Simulation summary

## AlAs₂Ga (P3m1), +1.5% biaxial strain in the (0001) plane, other dimensions held
r2SCAN results
computed minimum direct energy gap: 0.992 eV

## BBa₂O₆Ru (Fm-3m)
rSCAN results
remark: not the ground state
maximum local spin moment: 1.799 μB

## γ-NOTa, -2.4% biaxial strain in the (001) plane
HSE06 results
computed minimum direct energy gap: 3.668 eV
expt.: unstrained NOTa (C2/m): smallest direct gap = 2.59 eV (powder, optical)

## B₃In₂P₅ (Imm2)
PBEsol results
D(E) averaged from about 0.2 eV below to about 0.2 eV above EF: 0.120 states/eV per atom
GH: 56.50 GPa
VRH Young's modulus: 142.1 GPa
isotropic Poisson ratio (VRH): 0.257
speed of sound (longitudinal, polycrystalline): 6.258 km/s
polycrystalline shear wave velocity: 3.577 km/s